formula, space group, system, functional, remark, result, observed
GaAl2B2As5, No. 160, -, r2SCAN, -, hole mass (harmonic mean over directions) 0.196 m_e, -
SrSbAsO6, No. 149, sheared by +1.5% between the [1-100] and [0001] axes, SevenNet-l3i5 (machine-learned potential), -, energy relative to the unstrained cell 0.370 meV/atom; shear stress 0.564 GPa, -
NbSn2PtTe7Se, No. 6, -2.25% [001] uniaxial strain, PBEsol, -, longest distance from Sn to its first shell of neighbours 3.058 Å; mean transverse strain 0.959 %, -
Ba3MnBi2O9, No. 164, -, PBEsol+DMFT, -, calculated band gap 0.00 eV, -
C12H12N2Te2, P-1, -, TASK, -, hole mass (harmonic mean over directions) 1.377 m_e, -
ordered GaTe0.5Se0.5, No. 186, (0001) in-plane biaxial strain of -1.6%, r²SCAN+D3(BJ), -, calculated band gap 1.02 eV, "GaTe0.5Se0.5 (alloy, monoclinic, C2/m): band gap 1.8 eV (nanostructure, photoluminescence)"
NaAc2OsSe6, No. 225, -, PBEsol, -, density of states within about 0.2 eV of the Fermi level 0.952 states/eV per atom, -
Mn8N, Fm-3m, -, PBEsol+SOC, doubtful, net magnetic moment 0.04 μB/atom, -
AgLi2LaBi2, No. 164, -, optB88-vdW, without LO-TO splitting, highest zone-center phonon frequency 335 cm-1, -
ordered Ga0.625Al0.375Se0.875S0.125, No. 156, P = 0.5 GPa, LDA, -, calculated smallest direct gap 0.766 eV, -
VFe5Cu2, No. 139, -, PBEsol, doubtful, volume 11.3 Å³/atom, -
Cu2MnSiSSe3, No. 8, -, PBEsol, -, elastic Debye temperature 272.7 K; hole mass (harmonic mean over directions) 0.353 m_e, -
YBrClI, P-1, -1% uniaxial strain along [010], r²SCAN+D3(BJ), -, lattice constant a 7.942 Å; lattice constant b 7.877 Å; lattice constant c 7.976 Å; density 4.509 g/cm³; mean distance to the nearest neighbour 2.844 Å; shortest distance from Cl to its first shell of neighbours 2.694 Å, -
alpha-MoB2, P6/mmm, -1% uniaxial strain along [1-100], HISS, -, volume 8.5 Å³/atom, unstrained MoB2 (P6/mmm): volume 8.14 Å³/atom (diffraction)
Hf3TaBi2As2, No. 156, -, r²SCAN+SOC, -, volume 21.9 Å³/atom, -
Li4CaBi2, No. 166, -, r2SCAN, doubtful: it includes the strain energy of another functional's geometry, formation energy -0.76 eV/atom, -
beta-InSe, -, -, r²SCAN+D3(BJ), -, lowest optical phonon at the zone centre (negative if imaginary) 17.57 cm⁻¹, -
Tl2ZnF4, No. 139, (001) in-plane biaxial strain of +2%, PET-MAD-S 1.6 (machine-learned potential), -, "energy relative to the unstrained cell 3.066 meV/atom; mean in-plane stress, positive in tension 1.409 GPa", -
YAu4Ga, No. 65, -, HSE06, doubtful: it includes the strain energy of another functional's geometry, formation energy -0.50 eV/atom, -
NiCuAl2, P4/mmm, +1% biaxial strain in the (001) plane, WC, -, density of states within about 0.2 eV of the Fermi level 0.241 states/eV per atom; mean Fermi velocity 9.004 10⁵ m/s, -
NbV2Sn6, C222, -, optB88-vdW, -, calculated band gap 0.00 eV, -
Nb3TaC3, No. 160, -, MACE-MPA-0 (machine-learned potential), -, elastic constant C11 472.5 GPa; elastic constant C12 194.1 GPa; elastic constant C13 192.2 GPa; elastic constant C33 398.2 GPa; elastic constant C44 -32.84 GPa, -
NiAgCuAl, Pmmm, +1% biaxial strain in the (001) plane, mBEEF, -, calculated band gap 0.00 eV, -
Na3Eu3Sb2Bi, No. 189, -, HSE06, -, formation energy -0.93 eV/atom, -
Si4CSn3, No. 160, P = 3 GPa, r2SCAN, -, lattice constant a 3.953 Å; lattice constant c 39.30 Å; density 4.501 g/cm³; mean distance to the nearest neighbour 2.347 Å; shortest distance from Sn to its first shell of neighbours 2.190 Å; longest distance from Sn to its first shell of neighbours 2.560 Å, -
In4Al2NAs5, No. 156, (0001) in-plane biaxial strain of -1%, r2SCAN, -, "energy relative to the unstrained cell 2.237 meV/atom; mean in-plane stress, positive in tension -1.431 GPa", -
Hg2Zn5Se2Te5, No. 160, -, HSE06, -, calculated band gap 0.44 eV, -
Zr6GeSb2, P-62c, -, r2SCAN, -, density 7.225 g/cm³; mean distance to the nearest neighbour 2.881 Å; lattice constant a 7.572 Å; lattice constant c 7.993 Å, -
Mg2Rh2Ga3, No. 12, -, r2SCAN, -, density 6.633 g/cm³; mean distance to the nearest neighbour 2.553 Å; lattice constant a 9.489 Å; lattice constant b 3.791 Å; lattice constant c 6.916 Å; β of the conventional cell 111.1 °, -
InCuAl2O4, P-6m2, -2.25% uniaxial strain along [11-20], r2SCAN, -, volume 10.7 Å³/atom, -
ordered ReSSe0.5Te0.5, No. 6, -, r²SCAN+rVV10, -, mean distance from the Re site to its first shell of neighbours 2.474 Å, -
Nb2WVS8, No. 25, -, r²SCAN+D3(BJ), doubtful, net magnetic moment 0.20 μB/atom, -